rev-vdW-DF2 predicts that Mo4SSe7 in Pm (-2.4% uniaxial strain along [100]) (remark: doubtful) has a mean electron mass of 0.61 electron masses.
HSE06@PBE predicts that CO2 in C2/c has a calculated smallest direct gap of 9.447 eV.
PET-OMAD-S (machine-learned potential) gives AlGaAs2 in C222, no. 21 (-1.5% (010) biaxial strain) an energy relative to the unstrained cell of 3.233 meV/atom and a mean in-plane stress, positive in tension of -1.534 GPa.
PBE gives Fe3Dy4C5 in C2/m, no. 12 a volume of 15.0 Å³ per atom.
r2SCAN gives RhNiSr3O6 in R-3c, no. 167 a net moment of 0.16 μB per atom.
PET-OMat-S (machine-learned potential) predicts that FeMnP2 in Cc, no. 9 has an energy of formation of -0.64 eV per atom.
PBEsol predicts that CrZrHfN3 in P3m1 has an energy of formation of -1.49 eV per atom.
GLLB-SC predicts that ZrPtS4 in P-3m1 has a mean electron mass of 0.62 electron masses.
PBEsol predicts that WHfN2 in P-6m2, no. 187 has an energy of formation of -1.06 eV per atom.
PET-OMAD-S (machine-learned potential) predicts that PbZnSe2 in R-3m, no. 166 (remark: without LO-TO splitting) has a top optical phonon of 160 cm⁻¹.
rev-vdW-DF2 gives Sn3Pb3C4Ge2 in P3m1 a volume of 21.7 Å³ per atom.
vdW-DF-C09 gives Li6NbAsO8 in P2 (+3% uniaxial strain along [010], other dimensions held) an energy relative to the unstrained cell of 4.352 meV/atom and a uniaxial stress, positive in tension of 4.902 GPa.
LDA (VWN) gives galena (PbS) in Fm-3m, no. 225 a calculated band gap of 0.18 eV. Measurements on PbS (Fm-3m) find a band gap of 0.41 eV (powder, diffuse reflectance).
SevenNet-0 (machine-learned potential) gives 10H-ZnS in P63mc, no. 186 (uniaxially strained by -1.2% along [0001]) an energy relative to the unstrained cell of 0.951 meV/atom and a uniaxial stress, positive in tension of -1.242 GPa.
PBEsol predicts that GaInAsSb in P3m1, no. 156 has a volume of 28.5 Å³ per atom.
LDA predicts that rutile VO2 in P42/mnm (spins alternating (101) planes) has a calculated band gap of 0.00 eV. As measured, VO2 (P21/c) has a band gap of 0.6 eV.